We ran r2SCAN+U on LaTiRuO$_6$ [P6$_3$22] and found that its average volume per atom is 13 Å³/atom. When KInBi$_3$P [Pnma] is calculated with r²SCAN, the average volume per atom is 34 Å³/atom. We ran r²SCAN on vanadium diphosphide [C2/m] and found that its average volume per atom is 14 Å³/atom. We ran r²SCAN on HfZrO [P2$_1$/c] and found that its average volume per atom is 16 Å³/atom. When Sn$_3$W$_2$O$_9$ [C2] is calculated with r2SCANh, the average volume per atom is 14 Å³/atom. When Hf$_2$CN [P4/mmm] is calculated with r²SCAN, the average volume per atom is 12 Å³/atom. We ran r2SCAN+rVV10 on Bi2Ti2O7 [P41212] and found that its average volume per atom is 13 Å³/atom. We ran r2SCAN+rVV10 on CuAsTe$_2$ [Pnma] and found that its average volume per atom is 27 Å³/atom. We ran r2SCAN+D4 on Ga$_4$TeSe$_3$ [P3m1] and found that its average volume per atom is 26 Å³/atom. When WRe$_2$N [P3m1] is calculated with r²SCAN, the average volume per atom is 12 Å³/atom. When CuBe$_2$AlS$_4$ [I$\bar{4}$] is calculated with r²SCAN, the average volume per atom is 16 Å³/atom. When PdS2 [P21/c] is calculated with r2SCAN+rVV10, the average volume per atom is 19 Å³/atom. In the lab, PdS2 (Pbca) shows a volume of 18.99 Å³/atom (diffraction). When Mn$_3$Bi$_2$Sb [P6$_3$/mmc] is calculated with r²SCAN, the average volume per atom is 23 Å³/atom. We ran r2SCAN+U on delafossite CuRhO2 [R-3m] and found that its average volume per atom is 12 Å³/atom. When it is measured, the volume is 11.71 Å³/atom (diffraction). We ran r²SCAN on Hg2CdZnSe4 [P-42m] and found that its average volume per atom is 28 Å³/atom. When SbBO$_4$ [I4$_1$/amd] is calculated with HSE, the average volume per atom is 9 Å³/atom. We ran r2SCAN+rVV10 on mercury gallium telluride [P2$_1$2$_1$2$_1$] and found that its average volume per atom is 32 Å³/atom. When Tm$_2$Au$_2$In [P4$_2$/mnm] is calculated with GGA-PBEsol, the average volume per atom is 22 Å³/atom. When Sr$_7$Pb$_2$Be$_6$Ti$_8$O$_{31}$ [P2] is calculated with r²SCAN, the average volume per atom is 11 Å³/atom. We ran r²SCAN on AgIn$_2$AlO$_5$ [P$\bar{6}$m2] and found that its average volume per atom is 13 Å³/atom. We ran r²SCAN on CdIn [Cmcm] and found that its average volume per atom is 24 Å³/atom. When AcCd$_2$Zn$_2$ [I4/mmm] is calculated with r²SCAN, the average volume per atom is 23 Å³/atom. We ran r²SCAN on tricalcium dinitride [Pbca] and found that its average volume per atom is 18 Å³/atom. When CaMgMnTi$_3$O$_8$ [R3m] is calculated with r²SCAN, the average volume per atom is 12 Å³/atom. We ran r2SCAN+rVV10 on Mg2Cu2SnGe [P-4m2] and found that its average volume per atom is 18 Å³/atom. When Li2Mo6N9H [P3m1] is calculated with r²SCAN, the average volume per atom is 10 Å³/atom. When AgCuIn$_2$S$_4$ [I$\bar{4}$] is calculated with r2SCANh, the average volume per atom is 23 Å³/atom. When ZnGe$_2$F$_6$ [P$\bar{3}$] is calculated with r²SCAN, the average volume per atom is 17 Å³/atom. We ran r²SCAN on MnTiN$_2$ [P2/c] and found that its average volume per atom is 10 Å³/atom. We ran r2SCAN+D4 on Sc$_2$ZrN$_2$ [P$\bar{3}$m1] and found that its average volume per atom is 14 Å³/atom. When TlCuCd$_2$Sb$_2$Se$_4$S$_2$ [I$\bar{4}$] is calculated with r²SCAN, the average volume per atom is 27 Å³/atom. When BaDyAgTe$_3$ [Cmcm] is calculated with r2SCAN+rVV10, the average volume per atom is 32 Å³/atom.